## TiCo2Al [P4/mmm]
PBEsol results
average DOS within approximately ±0.4 eV of the Fermi level: 0.633 states/eV per atom
spin polarization near EF: 25.66 %
maximum site-projected spin moment: 0.456 μ_B
observed: TiCo2Al (Fm-3m): ordered moment = 0.35 μB (for Co)

## hexagonal WMoCo3Ni3 [P-6m2], 1 + 1 superlattice
revPBE results
remark: doubtful: it includes the strain energy of another functional's geometry
heat of formation: 0.0 eV/atom

## VS2, two-dimensional crystal, two layers, turned 180°, S over a hollow
PBE+D3(BJ) results
E_vac − EF: 6.0 eV

## HfZrTi2Ge4 [Pmm2], 1 + 1 superlattice
LDA results
V/N: 17 Å^3/atom

## trigonal InGaSb2 [P3m1], 4 + 4 superlattice
r2SCAN results
calculated band gap: 0.0 eV
observed: Ga0.5In0.5Sb (alloy, F-43m): band gap = 0.34 eV

## MoSeTe, two-dimensional crystal, two layers, turned 180°, Te over Mo
HSE06 results
calculated lowest direct band-gap energy E_dir: 1.315 eV

## rhombohedral HfSnCO [R3m]
PBEsol results
V/N: 17 Å^3/atom

## orthorhombic NbVW2Ge4Si4 [Pmma], 2 + 2 superlattice
PET-OMat-S (machine-learned potential) results
heat of formation: -0.2 eV/atom

## cubic PbCl2 [Fm-3m]
HSE06@PBE results
calculated band gap: 4.3 eV
observed: PbCl2 (orthorhombic, Pnma): band gap = 4.86 eV (5 K, from n=1 and n=2 excitons, assumed hydrogenic, exciton series)

## hexagonal Pb2CSn [P63mc]
LDA results
V/N: 25 Å^3/atom

## MoS2, sheet, two layers, turned 180°, S over Mo
vdW-DF-cx results
binding energy per unit area between the two layers: 0.457 J/m2

## SiGe [I-4m2], 3 + 3 superlattice
r2SCAN results
V/N: 21 Å^3/atom